At the LDA level, Sn5MgO6 (space group P4mm) (+2.25% biaxial strain in the (001) plane) shows a calculated min. direct gap of 1.387 eV.
According to GGA-PBEsol, InLi3H8N4 (space group I-4) has a calculated min. direct gap of 1.222 eV.
According to PBE0@PBE, GeO6Si2 (space group C2) (uniaxially strained by -3% along [100]) has a calculated min. direct gap of 7.293 eV.
At the GW (G₀W₀@PBE) level, wurtzite CdTe shows a calculated min. direct gap of 1.482 eV. In the lab, CdTe (P63mc) shows a band gap of 1.47 eV (film, UV-Vis absorption).
According to HSE, SnAsO3 (space group Fm-3m) has a calculated min. direct gap of 1.905 eV.
At the GGA-PBE level, Bi2O2S (space group I4/mmm) shows a calculated min. direct gap of 1.483 eV.
At the HSE06@PBE level, BrPbS2Sb (space group C2/m) (uniaxially strained by -1% along [100]) shows a calculated min. direct gap of 1.966 eV.
At the GGA-PBEsol level, Hf2O8SiSn (space group I-4m2) (under biaxial strain of +3% in the (001) plane) shows a calculated min. direct gap of 3.163 eV.
At the GGA-PBEsol level, Ge3N8Si3 (space group Pm) (+1.5% (100) biaxial strain, out-of-plane dimension fixed) shows a calculated min. direct gap of 3.044 eV.
At the HSE06@PBE level, CdO8W2Zn (space group P2) shows a calculated min. direct gap of 4.766 eV.
At the HSE06@PBE level, a two-dimensional crystal of Bi2SeTe2 (biaxial in-plane strain ε = -2%) shows a calculated min. direct gap of 1.775 eV.
At the LDA level, GaIn3O6 (space group R3) shows a calculated min. direct gap of 1.401 eV.